{"formula": "cuprite (Cu2O)", "case": "palladium on the copper site, 1 in 32", "xc": "PBE", "substitutional energy [eV]": 0.5}
{"formula": "orthorhombic HfTa2ZrSi4", "sg": "Pmm2", "case": "neutral tantalum-on-zirconium antisite defect, 32-atom cell, from the pure elements", "xc": "PET-OMAD-S (machine-learned potential)", "formation energy [eV]": 0.3}
{"formula": "HgZnSe2", "sg": "P3m1", "case": "Sb substituting for Se (next to 3 Hg and 1 Zn), 1 in 16", "xc": "HSE06", "calculated gap between the highest occupied and lowest unoccupied levels [eV]": 0.000}
{"formula": "monoclinic CaSb2", "sg": "P21/m", "xc": "PBEsol", "unit-cell edge length a [Å]": 4.594, "b [Å]": 4.237, "cell parameter along the c axis [Å]": 8.665, "experiment": "a = 4.741, b = 4.182, c = 9.073 Å (monoclinic CaSb2 type, powder XRD, on the paper's own axes)"}
{"formula": "orthorhombic CdSb", "sg": "Pbca", "case": "(001) slab, 8.5 Å film", "xc": "WC", "electron affinity [eV]": 3.8}
{"formula": "HfZr3Sn4Se16", "case": "two-dimensional (2D) nanosheet", "xc": "PBEsol", "density of electronic states g(E) within roughly 0.4 eV on either side of the Fermi level [states/eV per atom]": 0.225, "mixing energy relative to isostructural HfSnSe4 and ZrSnSe4 sheets [meV/atom]": -0.007}
{"formula": "monoclinic AuLiTe4", "sg": "P2/c", "case": "(010) slab, 8.8 Å film", "xc": "PBEsol", "electron affinity [eV]": 3.7}
{"formula": "orthorhombic Y2Re4SiGeC2", "sg": "Amm2", "xc": "r²SCAN", "ρ [g cm⁻³]": 11.00, "avg. NN distance rNN [Å]": 2.207, "unit-cell edge length a [Å]": 7.349, "b [Å]": 3.963, "cell parameter along the c axis [Å]": 10.86, "average distance d_avg from Si to the 6 nearest atoms [Å]": 2.476}
{"formula": "hcp Tc", "sg": "P63/mmc", "case": "(10-10) surface, 9.4 Å film", "xc": "PBEsol", "avg. NN distance rNN [Å]": 2.639, "film thickness t from the outermost nuclear positions [Å]": 7.631, "shortest interatomic distance [Å]": 2.607}
{"formula": "trigonal NiAl2", "sg": "P-3m1", "case": "(11-20) slab, 7.0 Å film", "xc": "LDA (VWN)", "density of electronic states g(E) within roughly 0.2 eV on either side of the Fermi level [states/eV per atom]": 0.564}
{"formula": "CuSnO2", "sg": "P4mm", "case": "sheet, 3 layers", "xc": "PBE+D3(BJ)", "avg. NN distance rNN [Å]": 2.023, "vertical height h between the lowest and highest atoms [Å]": 10.25}
{"formula": "rhombohedral GaAlPSb", "sg": "R3m", "xc": "PET-MAD-S 1.6+D3(BJ) (machine-learned potential)", "ΔHf [eV atom⁻¹]": -0.4}
{"formula": "ε-TiH2", "sg": "I4/mmm", "xc": "LDA", "density of electronic states g(E) within roughly 0.4 eV on either side of the Fermi level [states/eV per atom]": 0.386}
{"formula": "D022 TiAl3", "sg": "I4/mmm", "case": "hafnium on the titanium site, 1 in 9", "xc": "r²SCAN", "density of electronic states g(E) within roughly 0.4 eV on either side of the Fermi level [states/eV per atom]": 0.399}
{"formula": "In2PSb", "sg": "P3m1", "case": "neutral Sb-on-In antisite (next to 3 P and 1 Sb), 36-atom cell", "xc": "PBEsol", "density of electronic states g(E) within roughly 0.4 eV on either side of the Fermi level [states/eV per atom]": 0.097}
{"formula": "Heusler Ni2MnSn", "sg": "Fm-3m", "case": "(110) slab, 6.3 Å film", "xc": "PBEsol", "work function φ [eV]": 4.6}